With HSE, we obtain for monoclinic RuAsP in P2/m, No. 10 a calculated least direct gap of 1.52 eV.
With optB86b-vdW, we obtain for K2InBrCl2 in Immm a calculated least direct gap of 2.89 eV.
With HSE, we obtain for BiI2Br in Pnma a calculated least direct gap of 2.46 eV.
With HSE, we obtain for ZnSb2O4 in P42/mbc a calculated least direct gap of 3.65 eV.
Calculations on Ag3PbSeI3 in R3m with HSE yield a calculated least direct gap of 1.64 eV.
With HSE, we obtain for orthorhombic K4TiWP4 in I222, No. 23 a calculated least direct gap of 0.98 eV.
Calculations on layered lithium iron dioxide in R-3m, No. 166 with r²SCAN+U yield a calculated least direct gap of 2.04 eV.
Calculations on NaAlS2 in R-3m with HSE yield a calculated least direct gap of 4.08 eV.
With r²SCAN, we obtain for double perovskite Rb2LiYBr6 a calculated least direct gap of 4.58 eV.
With HSE, we obtain for cubic perovskite caesium calcium iodide a calculated least direct gap of 5.07 eV.
Calculations on tetragonal Ca2Bi in I4/mmm, No. 139 with r²SCAN yield a calculated least direct gap of 0.30 eV.
With HSE06+D3, we obtain for monoclinic disilver carbonate a calculated least direct gap of 2.77 eV, a density of 6.16 g/cm³ and an energy above competing phases of -80 meV/atom. When it is measured, the density is 6.077 g/cm³ (monoclinic, 293 K).
With HSE, we obtain for rhombohedral LaZnAsO in R-3m, No. 166 a calculated least direct gap of 1.66 eV. As measured, LaZnAsO (tetragonal ZrCuSiAs-type, P4/nmm) has a band gap of 1.5 eV (quoted from earlier work).
Calculations on orthorhombic aluminum orthophosphate in Cmcm, No. 63 with r²SCAN yield a calculated least direct gap of 6.25 eV.
Calculations on orthorhombic Ga2AlP3 in Cmc21, No. 36 with HSE yield a calculated least direct gap of 2.51 eV.
With HSE, we obtain for cubic PtSnSe in P213, No. 198 a calculated least direct gap of 1.10 eV.
With HSE, we obtain for Sr3Cu2S2F4 in I4/mmm a calculated least direct gap of 3.03 eV.
With HSE, we obtain for rhombohedral BaSn2V2O8 in R-3m, No. 166 a calculated least direct gap of 3.78 eV.
With HSE, we obtain for cubic stannic iodide in P-43m, No. 215 a calculated least direct gap of 1.43 eV. In the lab, SnI4 (Pa-3) shows an optical gap of 2.6 eV (film, UV-vis absorption).
Calculations on triclinic Tl3SbTe3 in P1, No. 1 with HSE yield a calculated least direct gap of 1.13 eV.
Calculations on CsNi2Se3 in R-3m with HSE yield a calculated least direct gap of 1.07 eV.
Calculations on RbNaH2 in R-3m with HSE yield a calculated least direct gap of 4.22 eV.
With HSE, we obtain for AgBe3ScS5 in R3m a calculated least direct gap of 2.92 eV.
With HSE, we obtain for tetragonal MgIn2SnP4 in P-42m, No. 111 a calculated least direct gap of 1.46 eV.